First-principles data

Formula  Symmetry  System  Method  Remark  Maximum site-projected spin moment [Bohr magnetons]  lab value
iron lead tantalum oxide (FePb2TaO6)  No. 225  -  PBEsol  doubtful: the run may have ended in a false, metastable or unconverged electronic or spin state  1.531  FePb2TaO6 (alloy, R3m): ordered moment 3.08 μB (for Fe, 10 K, neutron powder diffraction)
barium iron tantalum oxide (Ba3FeTa2O9)  No. 12  -  PBE+U  -  3.750  -
cobalt chromium chloride (CoCrCl6)  -  two-dimensional structure, uniaxially strained by +1% along a shortest lattice vector  LDA  -  2.676  -
potassium rubidium nickel oxide (KRb3Ni2O4)  No. 38  +1.2% (001) biaxial strain  HSE06  -  1.414  -
PbVO3  P4mm  -  SCAN  -  0.973  -
Lu2Cr2O7  I41/amd  -  r2SCAN  -  2.100  -
cesium lithium cobalt fluoride (CsLiCoF4)  No. 123  -  PBEsol+U  -  2.729  -
potassium lithium manganese fluoride (K2LiMn3F12)  No. 12  -  r2SCAN  -  3.740  -